Simulation summary

cubic CsPbBr3 in Pm-3m
functional: GW (G0W0 from PBE)
computed smallest direct gap: 2.427 eV

Ga₃AlAs₄ in Amm2
functional: HSE03
computed smallest direct gap: 1.078 eV
measured: Ga0.75Al0.25As (alloy, F-43m): band gap = 1.81 eV (film, 300 K, direct, reflectivity)

lead bromoiodide in P4/nmm
functional: r²SCAN
computed smallest direct gap: 2.249 eV

CsNa₅S₆ in Amm2
functional: HSE06@PBE
computed smallest direct gap: 2.651 eV

thortveitite (scandium pyrosilicate)
functional: r²SCAN
computed smallest direct gap: 5.131 eV

scandium orthotantalate in Cmmm
functional: GW (G0W0 from PBE)
computed smallest direct gap: 4.040 eV

InGa₂N₃ in Cm, biaxially strained by +1% in the (100) plane
functional: PBE0@PBE
computed smallest direct gap: 2.063 eV

GeSc₂Se₂Te₂ in I-4m2
functional: r²SCAN
computed smallest direct gap: 0.524 eV

Zn₂SnGeO₆ in R3, biaxially strained by -4.5% in the (0001) plane
functional: GW (G0W0 from PBE)
computed smallest direct gap: 2.923 eV

ytterbium(II) telluride in Fm-3m
functional: PBE
remark: 4f levels left out
computed smallest direct gap: 2.458 eV

MgCd₅S₃Se₃ in P3m1
functional: PBE
computed smallest direct gap: 0.786 eV

Mg₃Al₂O₆ in R3m, (0001) plane strained biaxially by +1.6%, remaining dimensions unchanged
functional: r2SCAN+D4
computed smallest direct gap: 4.237 eV

In₃GaTe₂Se₂ in P3m1
functional: optB88-vdW
remark: doubtful: the gap is so narrow that the bands may be crossed or inverted
computed smallest direct gap: 0.116 eV

ZnGaAlSe₄ in I-4, pressurized to 2 GPa
functional: HSE06@PBE
computed smallest direct gap: 3.017 eV

ScInN₂ in R-3m, biaxially strained by -2.4% in the (0001) plane
functional: HSEsol
computed smallest direct gap: 3.863 eV

antiperovskite Sr₃PbO in Pm-3m
functional: r²SCAN
remark: doubtful: the gap is so narrow that the bands may be crossed or inverted
computed smallest direct gap: 0.104 eV

cubic K2SiF6 in Fm-3m
functional: PBEsol
computed smallest direct gap: 7.590 eV
measured: optical gap = 9.6 eV (powder, 7.3 K, exciton peak in synchrotron VUV luminescence excitation spectrum)

LiHNb₂O₆ in R3, pressurized to 3 GPa
functional: PBE0@PBE
computed smallest direct gap: 5.796 eV

Ba3SnTi2O9 in P4/mmm
functional: PBEsol
computed smallest direct gap: 1.930 eV

zinc-blende SiGe, pressurized to 2 GPa
functional: HSE06@PBE
computed smallest direct gap: 2.709 eV

Pb₃ZrTi₂O₉ in Pmm2, biaxially strained by -0.5% in the (001) plane
functional: LDA
computed smallest direct gap: 2.269 eV

Cu₃AgI₄ in P-43m
functional: HSE06
computed smallest direct gap: 2.515 eV

Bi₃SbS₆ in R3m
functional: PBE0
computed smallest direct gap: 1.503 eV

In₃Ga₂AlN₆ in P3m1
functional: PBEsol
computed smallest direct gap: 0.273 eV